C14H9I (Pnma): calculated and measured properties

Volume. Measurements give 11.48 Å³/atom (293 K, diffraction). Calculations give 11.04 Å³/atom with rVV10, 10.68 Å³/atom with vdW-DF3-opt1, 10.4 Å³/atom with PET-OMAD-S+D3(BJ) (machine-learned potential), 11.21 Å³/atom with r2SCAN+D4+SOC, 11.77 Å³/atom with vdW-DF2, 11.09 Å³/atom with r2SCAN+D3(BJ) and 11.07 Å³/atom with HSE06+D3(BJ).